First-principles data

GeO<sub>8</sub>Zr<sub>3</sub> (Cmmm) by r²SCAN -> K<sub>0</sub> 224 GPa
antiperovskite OSnSr<sub>3</sub> (Pm-3m) by GGA-PBE -> K<sub>0</sub> 44 GPa
FeGa (Pm-3m) by MACE-MPA-0 (machine-learned potential) -> K<sub>0</sub> 113 GPa
ordered K<sub>0.5</sub>Rb<sub>0.5</sub>Au (Fm-3m) by PET-OMAD-S (machine-learned potential) -> K<sub>0</sub> 18 GPa
ZB InP by GGA-PBE -> K<sub>0</sub> 59 GPa [experimental value: bulk modulus = 71.1 GPa]
Lu<sub>2</sub>O<sub>3</sub> (P-4m2) by SevenNet-l3i5 (machine-learned potential) -> K<sub>0</sub> 127 GPa [experimental value: Lu2O3 (Ia-3): bulk modulus = 139 GPa (293 K)]
AsBaFZn (P4/nmm) by LDA -> K<sub>0</sub> 68 GPa [experimental value: bulk modulus = 56 GPa (powder, synchrotron XRD in a diamond anvil cell to 17.5 GPa)]
Ruddlesden-Popper O<sub>4</sub>SnSr<sub>2</sub> (I4/mmm), at 4 gigapascals by rigid-ion Morse (force field) -> K<sub>0</sub> 131 GPa [experimental value: O4SnSr2 (I4/mmm) at ambient pressure: bulk modulus = 122 GPa (powder, synchrotron XRD in a diamond anvil cell)]
ordered Ge<sub>0.2</sub>Si<sub>0.8</sub>C (P3m1), keeping the SnSi<sub>4</sub>C<sub>5</sub> lattice by PET-MAD-S 1.6 (machine-learned potential) -> K<sub>0</sub> 158 GPa
NbSi<sub>8</sub>TaTi<sub>2</sub> (Cm) by PET-MAD-S 1.6 (machine-learned potential) -> K<sub>0</sub> 142 GPa
MgCdGa4O8 (F-43m) by MACE-MPA-0 (machine-learned potential) -> K<sub>0</sub> 155 GPa
BNi<sub>6</sub>Sn<sub>2</sub> (P-62m) by MACE-MPA-0 (machine-learned potential) -> K<sub>0</sub> 145 GPa
CuO<sub>2</sub>Sc (P6<sub>3</sub>/mmc), keeping the CuInO<sub>2</sub> lattice by LDA -> K<sub>0</sub> 113 GPa
AlC<sub>2</sub>W<sub>3</sub> (P6<sub>3</sub>/mmc) by PET-OMat-S (machine-learned potential) -> K<sub>0</sub> 232 GPa
Ag<sub>3</sub>Fe<sub>2</sub>Ni<sub>3</sub> (P4mm) by EAM (force field) (remark: doubtful: it relaxed to a cell whose proportions differ from the given one's by over 8%) -> K<sub>0</sub> 120 GPa
β′-AgZn (Pm-3m) by optB88-vdW -> K<sub>0</sub> 87 GPa
C54 Al<sub>2</sub>Ru by GGA-PBE -> K<sub>0</sub> 168 GPa
Ga<sub>3</sub>N<sub>4</sub>Sb (Pm) by PET-MAD-S 1.6 (machine-learned potential) -> K<sub>0</sub> 124 GPa
CoFeNi<sub>2</sub> (Pmm2) by EAM (force field) -> K<sub>0</sub> 160 GPa
BaBi<sub>2</sub>Ca<sub>2</sub> (P-3m1) by PET-OMat-S (machine-learned potential) -> K<sub>0</sub> 26 GPa
BaZrO3 (Pm-3m), on the lattice of BaMoO3 by CHGNet 0.3.0 (machine-learned potential) -> K<sub>0</sub> 223 GPa
ordered Cd<sub>0.25</sub>Zn<sub>0.75</sub>S (P3m1) by PET-MAD-S 1.6 (machine-learned potential) -> K<sub>0</sub> 70 GPa
ordered GaTe<sub>0.25</sub>Se<sub>0.75</sub> (P3m1) by LDA -> K<sub>0</sub> 31 GPa
TiO2-II (Pbcn) by GGA-PBEsol -> K<sub>0</sub> 223 GPa [experimental value: bulk modulus = 258 GPa (powder)]
Hg<sub>4</sub>SSe<sub>2</sub>Te (P-42m), keeping the Cd<sub>4</sub>TeSe<sub>2</sub>S lattice by Stillinger-Weber (force field) -> K<sub>0</sub> 54 GPa
wurtzite AlN by GGA-PBEsol -> K<sub>0</sub> 202 GPa [experimental value: bulk modulus = 210 GPa (wurtzite, 300 K)]
CdLu<sub>2</sub>S<sub>4</sub> thiospinel by PET-OMat-S+D3(BJ) (machine-learned potential) -> K<sub>0</sub> 72 GPa
cubic HfO<sub>3</sub>Sr (Pm-3m), at 4.5 gigapascals by rVV10 -> K<sub>0</sub> 181 GPa
ordered Mg<sub>0.75</sub>Zn<sub>0.25</sub>Se (Pm-3m) by GGA-PBEsol -> K<sub>0</sub> 69 GPa
Ga2AlAs3 (P3m1) by SevenNet-l3i5 (machine-learned potential) -> K<sub>0</sub> 61 GPa
cubic CsCdCl3 (Pm-3m) by PBEsol+D3 -> K<sub>0</sub> 40 GPa
δ-TaN (Fm-3m) by MS2 -> K<sub>0</sub> 360 GPa [experimental value: TaN (phase not stated): bulk modulus = 288 GPa]